{"formula": "silicon phosphide", "sg": "#160", "xc": "LDA", "remark": "doubtful: the gap is so narrow that the bands may be crossed or inverted", "theoretical lowest direct bandgap [eV]": 1.859, "experiment": "SiP (Cmc21): band gap = 1.71 eV"}
{"formula": "CdBe3Te4", "sg": "#160", "xc": "HSE", "theoretical lowest direct bandgap [eV]": 2.560}
{"formula": "MgCd2Te3", "sg": "P3m1", "xc": "MN15-L", "theoretical lowest direct bandgap [eV]": 1.463}
{"formula": "InGa3Te2S2", "sg": "#156", "case": "at 6 GPa", "xc": "HSE06+D3(BJ)", "theoretical lowest direct bandgap [eV]": 0.793}
{"formula": "Ca2AsPS6", "sg": "#146", "case": "+1% biaxial strain in the (0001) plane", "xc": "rVV10", "theoretical lowest direct bandgap [eV]": 2.164}
{"formula": "As2OS2", "sg": "#36", "xc": "HISS", "theoretical lowest direct bandgap [eV]": 2.270}
{"formula": "RbAgSnCl6", "sg": "#149", "xc": "HSE", "theoretical lowest direct bandgap [eV]": 3.451}
{"formula": "calcite-type gallium borate", "case": "+1.6% uniaxial strain along [0001], other dimensions held", "xc": "HSE06@PBE", "theoretical lowest direct bandgap [eV]": 5.836}
{"formula": "CaHe2SnF6", "sg": "Fm-3m", "xc": "DD-RSH-CAM", "theoretical lowest direct bandgap [eV]": 13.88}
{"formula": "Br3F", "sg": "#36", "case": "at 6 GPa", "xc": "HSE06+D3", "theoretical lowest direct bandgap [eV]": 2.800}
{"formula": "Al3As2Sb", "sg": "#44", "xc": "HSE", "theoretical lowest direct bandgap [eV]": 1.732}
{"formula": "Cd6Te5Se", "sg": "#8", "case": "+1.5% biaxial strain in the (010) plane", "xc": "TPSSh", "theoretical lowest direct bandgap [eV]": 1.139}
{"formula": "In3GaAl2Sb6", "sg": "#25", "xc": "HISS", "theoretical lowest direct bandgap [eV]": 1.298, "directionally averaged hole effective mass (harmonic mean) [m_e]": 0.139}
{"formula": "InGaSc2N4", "sg": "#160", "case": "on the lattice of InGaAl2N4", "xc": "HISS", "theoretical lowest direct bandgap [eV]": 3.703}
{"formula": "germanium disulfide", "sg": "#137", "xc": "HSE06+D3(BJ)", "theoretical lowest direct bandgap [eV]": 2.556}
{"formula": "NaInSnF6", "sg": "#149", "case": "+0.5% biaxial strain in the (0001) plane", "xc": "HSE", "theoretical lowest direct bandgap [eV]": 4.643, "E_strained − E_unstrained [meV atom⁻¹]": 0.128, "average in-plane stress (tensile positive) [GPa]": 0.218}
{"formula": "Ga2BP3", "sg": "#36", "case": "+1.5% uniaxial strain along [010]", "xc": "HSE", "theoretical lowest direct bandgap [eV]": 2.109}
{"formula": "MgCd3S3Se", "sg": "#156", "case": "+2.4% biaxial strain in the (0001) plane, other dimensions held", "xc": "SCAN0", "theoretical lowest direct bandgap [eV]": 2.842}
{"formula": "scandium tantalate", "sg": "#14", "xc": "HSE12", "theoretical lowest direct bandgap [eV]": 4.590}
{"formula": "ScHAt2", "sg": "#194", "case": "on the lattice of YHAt2", "xc": "HSE06+D3", "theoretical lowest direct bandgap [eV]": 2.591}
{"formula": "NbSbP2O10", "sg": "#99", "case": "+1.6% biaxial strain in the (001) plane, other dimensions held", "xc": "HSE", "theoretical lowest direct bandgap [eV]": 2.872}
{"formula": "HgZnSe2", "sg": "#8", "case": "at 4 GPa", "xc": "PBE0-1/3", "theoretical lowest direct bandgap [eV]": 2.211}
{"formula": "ZnO", "sg": "P42/mnm", "xc": "HSE", "theoretical lowest direct bandgap [eV]": 2.499, "experiment": "ZnO (wurtzite, P63mc): band gap = 3.35 eV (300 K, direct)"}
{"formula": "CuAl2Se3I", "sg": "Cm", "xc": "HSE", "theoretical lowest direct bandgap [eV]": 2.419}
{"formula": "KScSe2", "sg": "R-3m", "case": "on the lattice of KScS2", "xc": "r²SCAN", "theoretical lowest direct bandgap [eV]": 2.343}
{"formula": "KTl2InBr4", "sg": "#10", "case": "-1.6% biaxial strain in the (100) plane", "xc": "r2SCAN+rVV10+SOC", "theoretical lowest direct bandgap [eV]": 1.838}
{"formula": "Mg3ZnS4", "sg": "#215", "xc": "HSE", "theoretical lowest direct bandgap [eV]": 4.101}
{"formula": "InGa2PAs2", "sg": "#119", "xc": "GGA-PBEsol", "theoretical lowest direct bandgap [eV]": 0.355}
{"formula": "Si3GeO8", "sg": "#47", "xc": "GW (G0W0 from r2SCAN)", "theoretical lowest direct bandgap [eV]": 7.196}
{"formula": "HfZrO4", "sg": "P-4m2", "xc": "SCAN0", "theoretical lowest direct bandgap [eV]": 7.175}
{"formula": "In3BN3P", "sg": "#156", "case": "-2% biaxial strain in the (11-20) plane", "xc": "HISS", "theoretical lowest direct bandgap [eV]": 0.855, "E_strained − E_unstrained [meV atom⁻¹]": 12.12, "average in-plane stress (tensile positive) [GPa]": -6.740}
{"formula": "Ga2Al3P3As2", "sg": "#160", "xc": "HSE", "theoretical lowest direct bandgap [eV]": 2.182}